Simulation summary

Compound & Symmetry & System & Functional & Remark & Result & expt. \\
\hline
Co3Ir & Pm-3m & - & DFT (PBEsol) & doubtful & ΔH_mix from the Fm-3m end members Ir and Co 29.23 meV/atom & - \\
(100)-oriented CsO3Cl surface & Pmn21 & 9.8 Å slab & PW91 & - & VBM depth below vacuum 5.94 eV & - \\
MgV2O6 & Amm2 & - & PBE+U & - & average volume per atom 15.4 Å^3/atom & MgV2O6 (C2/m): volume = 11.28 Å³/atom (diffraction) \\
(100)-oriented BaScO2I surface & Cmcm & 12.1 Å slab & r²SCAN+D3(BJ)-ATM & - & VBM depth below vacuum 6.28 eV & - \\
MnFe5 & P2/m & (100) surface, 9.6 Å film & DFT (LDA) & doubtful & magnetization M 1.70 μ_B/atom & - \\
HfZrS3Te & Cm & sheet, 1 layer & r²SCAN+D3(BJ) & - & VBM depth below vacuum 5.23 eV & - \\
TiAl2 & Cmmm & neutral Ti vacancy, 36-atom cell, Ti-rich & LAK & doubtful: it includes the strain energy of another functional's geometry & ΔEf 2.31 eV & - \\
LiGaSe2 & I-42d & - & MS2 & doubtful: it includes the strain energy of another functional's geometry & formation energy per atom -0.96 eV atom⁻¹ & - \\